Crystal & Space group & System & Functional & Remark & Result & experimental value \\
\hline
LiSbSe₂ & R3̄m, rhombohedral & - & HSE06@PBE & - & theoretical band gap 0.9 eV & - \\
YGaN2 & P3m1 & - & HSEsol & - & theoretical smallest direct gap 2.443 eV & - \\
alpha-Ge₃N₄ & - & - & DFT (r2SCAN) & doubtful: it includes the strain energy of another functional's geometry & energy of formation -0.2 eV per atom & Ge3N4 (phase not stated): formation enthalpy = -15.7 kcal/mol (298 K) \\
O₉SnSr₃Ti₂ & P3̄m1, trigonal & - & MACE-MPA-0 (machine-learned potential) & without LO-TO splitting & top optical phonon 784 cm⁻¹ & - \\
MgZnO2 & Imma & - & DFT-PBEsol & - & volume 10 Å³ per atom & - \\
MgCdZn2Se4 & Cm & - & PBE+D3(BJ) & - & theoretical smallest direct gap 1.186 eV & - \\
MAX-phase GaNV₂ & - & -2% uniaxial strain along [0001] & DFT-PBE & - & lattice constant a 2.946 Å; lattice constant c 12.51 Å; density 6.555 g/cm³; mean distance to the nearest neighbour 2.171 Å; shortest distance from N to its first shell of neighbours 1.999 Å; longest distance from N to its first shell of neighbours 1.999 Å & unstrained GaNV2 (Cr2AlC type, P63/mmc): c = 12.93 Å \\
NbSe₂ & - & nanosheet, -2.4% biaxial strain in its plane & DFT-PBE & - & density of states within about 0.2 eV of the Fermi level 0.890 states/eV per atom; energy relative to the unstrained cell 16.37 meV/atom; mean in-plane stress, positive in tension -3.114 N/m & - \\
CdCl2-type Cl₂Ni & R3̄m, rhombohedral & at 4.5 GPa & PBE+D3(BJ) & - & change in volume -10.52 % & - \\
ZrTe & Fm-3m & - & DFT (LDA) & - & density of states within about 0.2 eV of the Fermi level 0.984 states/eV per atom & - \\
Br₅KPb₂ & I4/mcm, tetragonal & - & HSE06@PBE & - & theoretical smallest direct gap 3.940 eV & Br5KPb2 (monoclinic, P21/c): optical gap = 3.46 eV (optical absorption edge) \\
BiSbSeTe2 & P21/m & - & PBEsol+D3(BJ) & doubtful: it includes the strain energy of another functional's geometry & energy of formation -0.2 eV per atom & - \\
O₉Pb₃Ti₂Zr & Pm, monoclinic & - & DFT-PBEsol & - & volume 13 Å³ per atom & - \\
Al₂Co₃Ni₃ & P6̄m2, hexagonal & on the lattice of Ir3Co3Al2 & DFT-PBEsol & - & mean distance to the nearest neighbour 2.558 Å; mean distance from the Ni site to its 12 nearest neighbours 2.616 Å & - \\
HfSi₂ & P6/mmm, hexagonal & - & DFT (LDA) & - & energy of formation -0.2 eV per atom & - \\
ScCu2 & I4/mmm & - & DFT-PBEsol & without LO-TO splitting & top optical phonon 266 cm⁻¹ & - \\
pyrite IrS₂ & - & - & WC & - & density of states within about 0.4 eV of the Fermi level 0.657 states/eV per atom & - \\
O₆Pb₂SnTi & I4mm, tetragonal & at 1.5 GPa & DFT-PBEsol & - & theoretical band gap 2.1 eV & - \\
ordered LiI₀.₅Br₀.₅ & P4/mmm, tetragonal & - & DFT (r2SCAN) & - & lowest optical phonon at the zone centre (negative if imaginary) -78.19 cm⁻¹ & - \\
P₂Ru₂Y & I4/mmm, tetragonal & - & vdW-DF & - & volume 16 Å³ per atom & - \\
Ga₂NP & P4̄m2, tetragonal & - & DFT-PBEsol & - & volume 15 Å³ per atom & - \\
CoNiSi₆Ti & I4mm, tetragonal & at 6 GPa & DFT-PBEsol & - & density of states within about 0.2 eV of the Fermi level 0.324 states/eV per atom & - \\
S & P3₁21, trigonal & at 1.5 GPa & r2SCAN+rVV10+SOC & without LO-TO splitting & top optical phonon 471 cm⁻¹ & S (orthorhombic (rhombic), Fddd) at ambient pressure: highest zone-centre phonon = 477 cm⁻¹ (100 K, Raman-active Ag internal mode, Raman scattering) \\
ZrTe2 & P-3m1 & +0.5% biaxial strain in the (0001) plane & TPSS & - & density of states within about 0.2 eV of the Fermi level 0.319 states/eV per atom; mean Fermi velocity 5.329 10⁵ m/s & - \\